Calculated properties

Q: What does HSE06 give for NaLi2Bi [Fm-3m]?
A: The calculated band-gap energy is 0.85 eV.

Q: What does r2SCAN give for EuFe2Si2 [I4/mmm, no. 139]?
A: The mass per unit volume is 6.57 g/cm³, the E_compound − E_competing phases is 24 meV per atom, the cohesive energy is 4.55 eV per atom and the density of states at the Fermi level is 0.75 per eV per atom.

Q: What does r2SCAN give for Mn2FeNbO6 [R3, no. 146]?
A: The mass per unit volume is 5.32 g/cm³ and the cohesive energy is 5.71 eV per atom.

Q: What does vdW-DF-cx give for NaSmS2 [R-3m, no. 166] (remark: 4f levels left out)?
A: The calculated band-gap energy is 2.13 eV.

Task: estimate the r2SCAN result for Cs2AgAs2O7 [Cm].
Answer: formation energy -1.40 eV per atom

Task: estimate the HSE06 result for MnFeAsTe [Pmm2, no. 25].
Answer: calculated min. direct gap 1.23 eV

Q: What does G0W0 with the Bethe-Salpeter equation (from r²SCAN) give for LiClO4 [Pnma, no. 62]?
A: The calculated G0W0+BSE optical gap is 8.09 eV, the lowest G₀W₀-BSE excitation energy at Q = 0 is 8.13 eV and the calculated exciton binding energy included in the optical gap is 2.41 eV.

Q: What does PBE give for LuAg4 [I4/m, no. 87]?
A: The B_0 is 87 GPa.

Task: estimate the PBE result for K2Cu2ZrS4 [P4_2/mcm, no. 132].
Answer: net spin moment 0.00 Bohr magnetons per atom

Q: What does r²SCAN+D4 give for AuTeBr8 [P-1]?
A: The volume is 33.6 Å³/atom.
As measured, it has a volume of 33.77 Å³/atom (diffraction).

Task: estimate the r²SCAN+U result for Sr3Co2O7 [I4/mmm].
Answer: calculated band-gap energy 0.00 eV

Task: estimate the r2SCAN result for K2EuIO6 [Fm-3m].
Answer: mass per unit volume 5.21 g/cm³, E_compound − E_competing phases -65 meV per atom and cohesive energy 3.91 eV per atom